## PtSe6Sn2 in R-3, sheet, 1L nanosheet
DFT-LDA results
energy of cleavage: 0.2 J m-2

## NbO4Sc(110) in C2/m, 7.4 Å slab
HISS+SOC results
calculated lowest direct bandgap: 6.299 eV
experiment: bulk NbO4Sc (monoclinic wolframite-type, P2/c): band gap = 4.8 eV (powder, UV-vis diffuse reflectance)

## AgIn5Ni2Pd2(11-20) in P3m1, 6.6 Å slab
optPBE-vdW results
remark: doubtful: it includes the strain energy of another functional's geometry
surface energy σ: 0.9 J m-2

## InGeO3 in P-31m, (10-10) surface, 4.6 Å film
HSE06 hybrid DFT results
valence band maximum below the vacuum level: 6.0 eV

## wurtz-stannite Cu2FeS4Si
r2SCAN meta-GGA results
maximum local spin moment: 3.314 μ_B
experiment: ordered moment = 2.9 μB (for Fe, give or take 0.1, at 2 K, by neutron diffraction, on a powder)

## Fe2As2SbP in C2/m
r2SCAN meta-GGA results
average bond length from P to its 4 closest atoms: 2.366 Å
average bond length from Sb to its 4 closest atoms: 2.491 Å

## F6Rb2Zr in P-3m1, S_F, 1 out of 18
r2SCAN+rVV10 results
remark: doubtful: it includes the strain energy of another functional's geometry
ΔE_sub: 5.8 eV

## TiMoAl4 in I-4m2, neutral Mo vacancy, 48-atom cell
r2SCAN meta-GGA results
mean radial displacement of the defect's first coordination shell (positive outward): -0.021 Å

## AlInLi2Se4 in I-42m, neutral Cu_i, cell size N_atoms = 40
HSE06 hybrid DFT results
calculated widest gap in the density of states around EF: 2.254 eV
calculated occupied-unoccupied gap: 0.000 eV

## Ru2V5(100) in C2/m, 4.6 Å slab
optB88-vdW results
density of electronic states g(E) within roughly 0.2 eV on either side of the Fermi level: 1.558 states/eV per atom

## AlCr in Imma
HSE06 hybrid DFT results
density of electronic states g(E) within roughly 0.2 eV on either side of the Fermi level: 0.740 states/eV per atom
mean Fermi velocity ⟨vF⟩: 3.119 10⁵ m/s

## Zr3S2Te4 in R3
rev-vdW-DF2 results
enthalpy of formation: -1.2 eV/atom

## AlCu2Ti3 in P4/mmm
HSE06 hybrid DFT results
density of electronic states g(E) within roughly 0.4 eV on either side of the Fermi level: 0.756 states/eV per atom

## Cu5GePt2 in Pbam, Ag_Pt, 1 out of 8
MS-PBEl results
remark: doubtful: it includes the strain energy of another functional's geometry
ΔE_sub: 1.2 eV

## Rb2LiRhBr6 in P-3m1, (10-10) surface, 12.6 Å film
TM results
valence band maximum below the vacuum level: 5.3 eV

## MgPb2SSe2 in Imm2, (010) surface, 8.8 Å film
HSE06 hybrid DFT results
surface energy σ: 0.2 J m-2

## Ru2SnU2(100) in P4/mbm, 7.5 Å slab
r2SCAN meta-GGA results
mean distance to the closest neighbouring atom: 2.674 Å
separation of the film's two opposite outermost atomic planes: 5.755 Å
min. internuclear distance: 2.618 Å

## Te3Tl5 in I4/mcm, S_Te (10-fold site), 1 out of 12
r2SCAN meta-GGA results
ΔE_sub: 0.1 eV

## Mo2TaW2 in R-3m
r2SCAN meta-GGA results
density of electronic states g(E) within roughly 0.2 eV on either side of the Fermi level: 0.398 states/eV per atom

## KLuO2 in R-3m, (11-20) surface, 8.4 Å film
DFT (PBEsol) results
electron affinity χ: 1.4 eV

## rhombohedral KNbO3, Ni_Nb, x_Ni = 25%
WC results
remark: doubtful: the moment doesn't fit the electron count, so bands are partly filled on this k-mesh
total spin moment per cell: 0.625 μ_B
maximum local spin moment: 0.057 μ_B

## GeTiV(001) in I4/mmm, 20.8 Å slab
DFT-LDA results
density of electronic states g(E) within roughly 0.2 eV on either side of the Fermi level: 0.788 states/eV per atom

## La3Pt3InSn2 in Amm2
r2SCAN meta-GGA results
cell length a: 4.209 Å
b-axis lattice constant: 13.29 Å
unit-cell edge length c: 7.687 Å
mass density: 10.46 g/cm3
mean distance to the closest neighbouring atom: 2.949 Å
average bond length from Sn to its 12 closest atoms: 3.229 Å

## Co2Ni4Pd(11-20) in R3m, 6.3 Å slab
DFT (PBEsol) results
density of electronic states g(E) within roughly 0.2 eV on either side of the Fermi level: 1.371 states/eV per atom
spin polarisation in the vicinity of the Fermi level: -74.43 %
maximum local spin moment: 1.945 μ_B